First-principles data

When 1T-TaSe2 (space group P-3m1) (-1% biaxial strain in the (0001) plane) is calculated with PBE+D3(BJ), the mean atomic volume is 21 A^3/atom. Experiment gives unstrained TaSe2 (P63/mmc) a volume of 21.75 Å³/atom (diffraction).